First-principles data

Ga5InN6 in P3m1 by r2SCAN+rVV10 → calculated band gap 1.17 eV
tetragonal Cr₂MoO₉ in P4/mmm by DFT-LDA → calculated band gap 0.00 eV
hexagonal ordered W₀.₇₅Mo₀.₂₅S₂ in P6̄m2 by rev-vdW-DF2 → calculated band gap 0.90 eV; vs measured: W0.75Mo0.25S2 (alloy, P63/mmc): band gap = 2.27 eV (1 layer, 300 K, scanning tunnelling spectroscopy)
rutile hafnium oxide in P4₂/mnm, +1% uniaxial strain along [110] by GGA-PBEsol → calculated band gap 3.85 eV; vs measured: unstrained HfO2 (monoclinic, P21/c): band gap = 5.7 eV
orthorhombic BaS₂ (barium disulfide) in Cmce by r2SCAN meta-GGA → calculated band gap 2.20 eV; vs measured: BaS2 (C2/c): band gap = 2.72 eV (nanostructure, diffuse reflectance)
rhombohedral K₄ZnPAs in R3m by DFT-LDA → calculated band gap 0.88 eV
trigonal SnGeSbGaSe₅ in P3m1 by r2SCAN+rVV10 (remark: doubtful: the gap is so narrow that the bands may be crossed or inverted) → calculated band gap 0.11 eV
WMoS4 in P-6m2, +2% biaxial strain in the (0001) plane by HSE06 hybrid DFT → calculated band gap 1.01 eV; vs measured: unstrained WMoS4 (alloy, P63/mmc): band gap = 1.4 eV (photoluminescence at ambient conditions)
tetragonal Pb₂InNbO₆ (lead indium niobate) in P4/mmm by GGA-PBEsol → calculated band gap 0.86 eV
cubic CdGa₂S₄ (cadmium thiogallate) in Fd3̄m by WC → calculated band gap 1.26 eV; vs measured: CdGa2S4 (I-4): band gap = 3.44 eV (single crystal, photoelectric measurements)
GeAsSe, ultrathin sheet, +3% biaxial strain in its plane by r2SCAN meta-GGA → calculated band gap 1.90 eV
LaOBiS₂, ultrathin sheet, +2% biaxial strain in its plane by HSE06@PBE → calculated band gap 1.37 eV